Simulation summary

formula	space group	case	method	average volume per atom [Å3/atom]	experiment
CaAuZn2Ge	I4mm	-	r2SCAN+SOC	19.2	-
zinc-blende mercury(II) telluride	-	+2% uniaxial strain along [111]	DFT-LDA	33.5	unstrained HgTe (F-43m): volume 33.70 Å³/atom (diffraction)
hexagonal CsKPdGe2	P-6m2	-	MS2	42.5	-
Sr6N2BiSb	Fm-3m	-	PET-OMAD-S (machine-learned potential)	27.3	-
tetragonal CsRbPdCuCl6	I-4m2	-	hybrid DFT (HSE06)	26.2	-
trigonal NbWMo	P3m1	-	rev-vdW-DF2	16.5	-
Ag2In3	P-3m1	-	MACE-MPA-0 (machine-learned potential)	23.8	-
TiIrRuSn	I-4m2	-	DFT (PBEsol)	15.4	-
Pt2Pd2Hg	Immm	-	hybrid DFT (HSE06)	16.0	-
monoclinic ditin trisulfide	C2/m	-	r2SCAN+D3(BJ)	23.0	Sn2S3 (Pnma): volume 23.34 Å³/atom (diffraction)
cubic HfAg3S4	P-43m	-	DFT (PBEsol)	27.0	-
CdY3N	Pmmm	-	hybrid DFT (HSE06)	22.8	-
monoclinic bismuth tellurium bromide	P2_1/m	-	r2SCAN+D3(BJ)	36.1	-
rhombohedral ordered GaP0.2Sb0.8	R3m	-	PET-OMat-S (machine-learned potential)	28.1	-
VSn	I4/mmm	-	vdW-DF3-opt2	19.0	-
orthorhombic dicalcium cuprate	Immm	-2% biaxial strain in the (100) plane	CHGNet 0.3.0 (machine-learned potential)	12.5	unstrained Ca2CuO3 (Immm): volume 12.56 Å³/atom (diffraction)
orthorhombic Mg2ZrO4	Pbam	-	DFT (r2SCAN)	11.5	-
tetragonal Sr2Au2CoO2S2	I4/mmm	-	DFT (PBEsol)	16.1	-
CsFeF6	R-3m	-	DFT (r2SCAN)	17.3	-
hexagonal Ca3NBi	P6_3/mmc	-	DFT-LDA	23.1	Ca3NBi (Pm-3m): volume 23.36 Å³/atom (diffraction)
Ti3VC2Si2	Pm	-	HSEsol+SOC	12.1	-
monoclinic ordered LiTlS0.5Te1.5	C2	-	MACE-MPA-0+D3(BJ) (machine-learned potential)	29.7	-
rhombohedral Cu2SnSb	R-3m	-	MACE-MPA-0 (machine-learned potential)	20.2	-
monoclinic VGe	Cm	at 3 GPa	DFT (r2SCAN)	15.0	-